Task: estimate the GFN1-xTB (tight binding) result for indium(III) nitride (at 1.5 GPa).
Answer: volume 17.1 Å³ per atom
As measured, InN (P63mc) at ambient pressure has a volume of 15.39 Å³/atom (diffraction).